DFT results

We ran r²SCAN on PbMgS$_{2}$ (space group P3m1) (at 2 GPa) and found that its average volume per atom is 26.9 A^3/atom. We ran MS-B86bl on BaLaRu$_{2}$O$_{6}$ (space group P4/mmm) and found that its total magnetic moment per atom is 0.30 Bohr magnetons per atom. When H$_{4}$MnAs$_{3}$NS$_{6}$ (space group R3) (+0.75% biaxial strain in the (0001) plane) is calculated with HSE, the out-of-plane strain ε$_{⊥}$ for the (0001) orientation is -0.468 %. When rutile VO2 (space group P42/mnm) (+0.75% uniaxial strain along [110]) is calculated with LDA, the N(E) within ~0.2 eV of E$_{F}$ is 0.578 states/eV per atom, the spin polarisation in the vicinity of the Fermi level is 71.12 % and the largest on-site spin moment is 0.947 μ_B. When TiMnCo$_{6}$ (space group P4/mmm) is calculated with GGA-PBEsol, the a is 3.466 Å, the cell parameter along the c axis is 6.986 Å, the calculated density is 9.029 g/cm3, the mean nearest-neighbour (NN) spacing is 2.414 Å, the d$_{min}$(Co–first shell) is 2.402 Å and the maximum first-shell Co–neighbour separation r$_{max}$ is 2.521 Å. When Sc$_{4}$AgNi$_{2}$Mg (space group R$\bar{3}$m) is calculated with PET-OMat-S (machine-learned potential), the lowest Γ-point phonon frequency excluding acoustic modes (imaginary reported as negative) is 40.44 cm-1. We ran r²SCAN on Cs$_{2}$NaCoC$_{6}$N$_{6}$ (space group Fm$\bar{3}$m) (+2.4% biaxial strain in the (001) plane) (remark: doubtful) and found that its CBM effective mass is 6.89 mₑ. We ran LDA on Cr$_{3}$Fe (space group Pm$\bar{3}$n) (remark: doubtful) and found that its incompressibility is 311 GPa. We ran Stillinger-Weber (force field) on Hg$_{3}$Zn$_{2}$STe$_{4}$ (space group R3m) and found that its stiffness matrix element C44 is 15.86 GPa, its Hill-averaged Poisson ratio is 0.356, its longitudinal sound speed in the polycrystalline material is 3.068 km/s, its transverse elastic wave velocity in the polycrystal is 1.452 km/s and its θ$_{D}$ from elastic constants is 157.8 K. We ran GGA-PBEsol on orthorhombic calcium zirconium trioxide (space group Pnma) and found that its theoretical E$_{g}$ (direct) is 4.023 eV. We ran HSE on Zr$_{6}$Co$_{4}$AgAu (space group I4/mmm) (+1% uniaxial strain along [001]) and found that its average volume per atom is 17.1 A^3/atom. When SnHg$_{5}$Se$_{5}$Te (space group P2/m) (at 3 GPa) is calculated with r²SCAN, the a is 7.079 Å, the lattice parameter b is 4.082 Å, the cell parameter along the c axis is 9.917 Å, the calculated density is 9.527 g/cm3, the mean nearest-neighbour (NN) spacing is 2.826 Å and the ⟨d$_{NN}$⟩ (Hg site, 6-fold coordination) is 2.891 Å. We ran MACE-MPA-0 (machine-learned potential) on Y$_{8}$Pd (space group P$\bar{6}$2m) (-0.8% biaxial strain in the (0001) plane) and found that its strain energy E$_{s}$ is 0.985 meV/atom and its half-trace of the in-plane stress tensor (compression negative) is -0.655 GPa. We ran GGA-PBEsol on VReFe$_{4}$ (space group F$\bar{4}$3m) (+2% biaxial strain in the (001) plane, other dimensions held) and found that its N(E) within ~0.2 eV of E$_{F}$ is 1.490 states/eV per atom, its spin polarisation in the vicinity of the Fermi level is 9.90 %, its largest on-site spin moment is 1.172 μ_B, its magnetocrystalline anisotropy energy E$_{MCA}$ (positive favors an easy axis) is -0.035 meV/atom, its magnetocrystalline anisotropy energy per unit volume (positive values favor an easy axis) is -0.480 MJ/m³ and its local orbital moment on the most magnetic species is 0.050 μ_B. When SnSeO$_{5}$ (space group C2/c) (at 6 GPa) is calculated with DSH, the E$_{onset}$ (α = 10 μm⁻¹) is 6.868 eV, the reflectivity R(λ = 589 nm) is 7.170 %, the refractive index at 589 nm is 1.731, the optical extinction coefficient at a wavelength of 589 nm is 0.000, the refractive index at 193 nm is 2.025 and the optical extinction coefficient at a wavelength of 193 nm is 0.106. We ran r²SCAN on CaWO$_{4}$ (calcium wolframate) (space group I4$_{1}$/a) and found that its average volume per atom is 13.1 A^3/atom. Experimentally, CaWO4 (I41/a) has a volume of 13.02 Å³/atom (298 K, diffraction). We ran HSE06+D3(BJ) on Sb3Se4 (space group R-3m) and found that its N(E) within ~0.2 eV of E$_{F}$ is 0.345 states/eV per atom. When A15 Nb$_{3}$Si (space group Pm$\bar{3}$n) (+2.4% biaxial strain in the (111) plane, other dimensions held) is calculated with rSCAN, the theoretical energy band gap is 0.00 eV. In experiments on unstrained Nb3Si (A15, Pm-3n), the band gap is 0 eV (a metal, no gap). We ran GGA-PBEsol on Zr2Ti5C3N4 (space group R3m) (+2.4% biaxial strain in the (0001) plane) and found that its N(E) within ~0.4 eV of E$_{F}$ is 0.322 states/eV per atom, its strain energy E$_{s}$ is 18.87 meV/atom and its half-trace of the in-plane stress tensor (compression negative) is 11.97 GPa. When Rb4CuAu3O8 (space group Cm) (at 1 GPa) is calculated with PET-OMAD-S (machine-learned potential), the average volume per atom is 20.1 A^3/atom. When Sr$_{3}$AsClBr$_{2}$ (space group P4/mmm) is calculated with MACE-MPA-0 (machine-learned potential), the lowest Γ-point phonon frequency excluding acoustic modes (imaginary reported as negative) is 34.18 cm-1. When BaCuAg2In (space group I4mm) is calculated with GGA-PBEsol, the N(E) within ~0.2 eV of E$_{F}$ is 0.462 states/eV per atom. We ran HISS on VRh8 (space group I4/mmm) (at 3 GPa) and found that its average volume per atom is 13.1 A^3/atom. When La$_{4}$Al$_{3}$InO$_{12}$ (space group P$\bar{1}$) is calculated with MACE-MPA-0 (machine-learned potential), the average volume per atom is 12.0 A^3/atom.